{"compound": "HfAlB4", "space_group": "P6/mmm", "system": "1 + 1 superlattice", "method": "r²SCAN+SOC", "N(E) within ~0.4 eV of EF [states/eV per atom]": 0.180}
{"compound": "tetragonal V2Pt3Zn", "space_group": "No. 123", "method": "r2SCAN meta-GGA", "N(E) within ~0.2 eV of EF [states/eV per atom]": 0.558, "free-carrier plasma energy averaged over all directions [eV]": 5.075, "ab-plane unscreened plasma frequency [eV]": 5.254, "c-axis Drude plasma frequency [eV]": 4.694, "direction-averaged ρλ [10⁻¹⁶ Ω m²]": 10.08, "basal-plane ρλ [10⁻¹⁶ Ω m²]": 9.074}
{"compound": "tetragonal CdHg2Zn2Se5", "space_group": "No. 119", "method": "DSH", "calculated Eg (direct) [eV]": 1.187}
{"compound": "triclinic ordered Al0.75Ga0.25Se2", "space_group": "No. 1", "method": "PET-OMat-S+D3(BJ) (machine-learned potential)", "B0 [GPa]": 23}
{"compound": "monoclinic Sr2CrNbO6", "space_group": "No. 12", "system": "under uniaxial strain of +3% in the [010] direction", "method": "HSE06 hybrid DFT", "remark": "not the ground state", "calculated bandgap energy [eV]": 3.28, "observed": "unstrained Sr2CrNbO6 (Fm-3m): band gap 2.36 eV (diffuse reflectance)"}
{"compound": "NbVPd2", "space_group": "P4/mmm", "method": "rMS-RPBEl", "N(E) within ~0.2 eV of EF [states/eV per atom]": 0.857}
{"compound": "orthorhombic Rb4Au4Se2TeS", "space_group": "No. 44", "method": "r²SCAN+D3(BJ)-ATM+SOC", "formation energy from the elements [eV per atom]": -0.82}
{"compound": "trigonal Ag2ZrF6", "space_group": "No. 162", "method": "QSGW", "calculated Eg (direct) [eV]": 7.326}
{"compound": "chalcopyrite AgGaS2", "space_group": "I-42d", "system": "-1.2% uniaxial strain along [110]", "method": "HSE06 hybrid DFT", "remark": "without LO-TO splitting", "highest Γ-point phonon frequency [cm^-1]": 363, "observed": "unstrained AgGaS2 (I-42d): highest zone-centre phonon 368.3 cm⁻¹ (E(TO) mode)"}
{"compound": "tetragonal Cu2PdZn3", "space_group": "No. 123", "method": "DFT (PBEsol)", "N(E) within ~0.2 eV of EF [states/eV per atom]": 0.298, "free-carrier plasma energy averaged over all directions [eV]": 8.015, "ab-plane unscreened plasma frequency [eV]": 8.259, "c-axis Drude plasma frequency [eV]": 7.504, "direction-averaged ρλ [10⁻¹⁶ Ω m²]": 8.135, "basal-plane ρλ [10⁻¹⁶ Ω m²]": 7.509}
{"compound": "SnGe2Sb2Te6", "space_group": "R3m", "system": "at 2 GPa", "method": "DFT-LDA", "N(E) within ~0.4 eV of EF [states/eV per atom]": 0.274}
{"compound": "delta-Pd2Al3", "space_group": "P-3m1", "method": "HSE06 hybrid DFT", "remark": "without LO-TO splitting", "highest Γ-point phonon frequency [cm^-1]": 334}
{"compound": "LaInSe3", "space_group": "Pnma", "method": "HSE06 hybrid DFT", "conduction-band effective mass [m₀]": 0.44}
{"compound": "CaInAlSe4", "space_group": "I-4", "method": "DFT (PBEsol)", "formation energy from the elements [eV per atom]": -1.01}
{"compound": "tetragonal Rb2CdZrO4", "space_group": "No. 82", "method": "DFT (PBEsol)", "remark": "without LO-TO splitting", "highest Γ-point phonon frequency [cm^-1]": 721}
{"compound": "rhombohedral In3Al4P6As", "space_group": "No. 160", "method": "DFT (PBEsol)", "formation energy from the elements [eV per atom]": -0.38}
{"compound": "orthorhombic Ti3Ru", "space_group": "No. 63", "method": "HSE06 hybrid DFT", "formation energy from the elements [eV per atom]": -0.45}
{"compound": "Na4H2O2BrCl", "space_group": "Pm", "method": "r2SCAN meta-GGA", "density [g cm⁻³]": 2.527, "mean nearest-neighbor separation [Å]": 1.857, "lattice parameter along the a axis [Å]": 6.126, "cell length b [Å]": 3.697, "lattice parameter c [Å]": 7.340, "angle β between the conventional lattice vectors a and c [deg]": 107.5}
{"compound": "hexagonal Ca3BAsO3", "space_group": "No. 194", "method": "r²SCAN50", "calculated bandgap energy [eV]": 5.21}
{"compound": "orthorhombic Ge7C3", "space_group": "No. 44", "method": "DFT (PBEsol)", "formation energy from the elements [eV per atom]": 0.54}
{"compound": "orthorhombic Cd3SSeTe", "space_group": "No. 44", "method": "DFT-LDA", "direction-averaged hole mass mh (harmonic mean) [m₀]": 0.131}
{"compound": "orthorhombic Rb2TlI3", "space_group": "No. 71", "system": "+0.75% (001) biaxial strain", "method": "DFT (PBEsol)", "minimum optical phonon frequency ω_min at the Γ point (imaginary modes negative) [cm^-1]": 18.57}
{"compound": "tetragonal YZn2Ga2", "space_group": "No. 139", "system": "under an applied pressure of 4.5 GPa", "method": "r2SCAN meta-GGA", "volumetric change [%]": -4.654}
{"compound": "tetragonal BaCaGa", "space_group": "No. 129", "method": "vdW-DF3-opt2", "formation energy from the elements [eV per atom]": -0.35}
{"compound": "Ba2Zn2OSe2F2", "space_group": "I4/mmm", "method": "DFT (PBEsol)", "conduction-band effective mass [m₀]": 0.33}
{"compound": "β-WSi2", "system": "+2% (10-10) biaxial strain", "method": "r2SCAN meta-GGA", "lattice parameter c [Å]": 6.741, "density [g cm⁻³]": 9.659, "mean nearest-neighbor separation [Å]": 2.595, "shortest W–neighbor distance in the first coordination shell [Å]": 2.607, "distance from W to its farthest first-shell neighbor [Å]": 2.703, "out-of-plane strain normal to (10-10) [%]": -0.893, "observed": "unstrained WSi2 (CrSi2 type (C40), P6222): density 10.12 g/cm³ (X-ray density); unstrained WSi2 (hexagonal, P6222): a = 4.614, c = 6.414 Å"}
{"compound": "trigonal Y2CF2", "space_group": "No. 164", "method": "optB88-vdW", "volume [A^3/atom]": 14.8}
{"compound": "cubic spinel ZnGa2O4", "system": "-1.5% [111] uniaxial strain, lateral dimensions fixed", "method": "r²SCAN+D3(BJ)-ATM", "low-frequency dielectric constant": 10.1, "observed": "unstrained ZnGa2O4 (Fd-3m): static permittivity 10.5 (microwave Hakki-Coleman resonator)"}
{"compound": "Rh2CdHg3", "space_group": "Cmmm", "system": "+3% uniaxial strain along [010], other dimensions held", "method": "HSE06 hybrid DFT", "calculated bandgap energy [eV]": 0.00}
{"compound": "ZnTiF6", "space_group": "Fm-3m", "method": "r2SCAN meta-GGA", "remark": "without LO-TO splitting", "highest Γ-point phonon frequency [cm^-1]": 682}
{"compound": "tetragonal GaAl2P2Sb", "space_group": "No. 119", "system": "under an applied pressure of 1 GPa", "method": "r2SCAN meta-GGA", "minimum optical phonon frequency ω_min at the Γ point (imaginary modes negative) [cm^-1]": 87.00, "average lattice thermal conductivity at 300 K [W m-1 K-1]": 30.80, "in-plane (⊥ c) lattice thermal conductivity at 300 K [W m-1 K-1]": 35.57, "isotropic average of the lattice thermal conductivity tensor at 300 K in the absence of isotopic disorder [W m-1 K-1]": 31.80}
{"compound": "OsGa3", "space_group": "P42/mnm", "system": "at 3 GPa", "method": "r2SCAN meta-GGA", "remark": "without LO-TO splitting", "highest Γ-point phonon frequency [cm^-1]": 318}